DFT results

Calculations on hexagonal Co4ErSi (space group No. 187) with MACE-MPA-0 (machine-learned potential) yield a shear modulus (Hill average) of 61.64 GPa, a Young's modulus (Hill average) of 163.7 GPa, an elastic constant C11 of 222.4 GPa, an elastic constant C12 of 113.8 GPa, an elastic constant C13 of 124.6 GPa and an elastic constant C33 of 263.3 GPa.

Calculations on TiTaW2Mo4 (space group R-3m) with DFT-PBEsol yield a volume of 16 Å³ per atom.

Calculations on R8 Sn (at 2.5 GPa) with DFT-PBE yield a density of states within about 0.2 eV of the Fermi level of 0.216 states/eV per atom.

With rev-vdW-DF2, we obtain for hexagonal GeSb4Te7 (space group P-3m1) (+1.5% biaxial strain in the (0001) plane) a strain normal to the (0001) plane of -1.596 %.

With MACE-MPA-0 (machine-learned potential), we obtain for GaAl3As4 (space group R3m) a formation energy of -0.5 eV per atom.

Calculations on monoclinic AlAs5Ga6N2 (space group No. 8) with PET-OMAD-S (machine-learned potential) (remark: without LO-TO splitting) yield a highest zone-center phonon frequency of 621 cm⁻¹.

Calculations on hcp Ru (space group P63/mmc) (+2.25% biaxial strain in the (10-10) plane) with DFT-r2SCAN yield a lattice constant c of 4.359 Å, a density of 12.01 g/cm³, a mean distance to the nearest neighbour of 2.677 Å, a shortest distance from Ru to its first shell of neighbours of 2.677 Å, a longest distance from Ru to its first shell of neighbours of 2.770 Å and a strain normal to the (10-10) plane of -1.339 %. Experiment gives unstrained Ru (hcp, P63/mmc) a = 2.704, c = 4.282 Å (298 K). Experiment gives unstrained Ru (hexagonal close packed, P63/mmc) a density of 12.2 g/cm³.

With DFT-PBEsol, we obtain for trigonal N3Sc2Y (space group No. 164) a density of 5.008 g/cm³, a mean distance to the nearest neighbour of 2.287 Å, a lattice constant a of 3.256 Å, a lattice constant c of 7.975 Å and a mean distance from the Y site to its 6 nearest neighbours of 2.366 Å.

With DFT (LDA), we obtain for monoclinic AlGa2O6Sc (space group No. 8) (at 10 GPa) a mean electron effective mass of 0.35 electron masses.

Calculations on trigonal Au3Cu5Sb8 (space group No. 164) with DFT-r2SCAN yield a volume of 21 Å³ per atom.

With DFT-PBE, we obtain for tetragonal DyNi12Tl3 (space group No. 123) a formation energy of 0.1 eV per atom.

With DFT-HSE06, we obtain for rhombohedral As3Ga2In3P2 (space group No. 160) (-0.5% biaxial strain in the (0001) plane) a theoretical band gap of 0.7 eV.

With PET-OMat-S (machine-learned potential), we obtain for B1 NY (-0.8% biaxial strain in the (001) plane) a volume of 15 Å³ per atom. Experimentally, unstrained NY (Fm-3m) has a volume of 14.65 Å³/atom (diffraction).

With GW (G0W0@PBE), we obtain for tetragonal CaF4Zn (space group No. 123) a theoretical smallest direct gap of 7.363 eV.

With optB88-vdW, we obtain for AuScTe2 (space group P-3m1) a formation energy of -0.7 eV per atom.

Calculations on hexagonal Ba2Mn2OSb2 (space group No. 194) (on the lattice of Ba2Mn2Bi2O) with DFT-PBEsol yield a net magnetic moment of 1.4 μB per atom.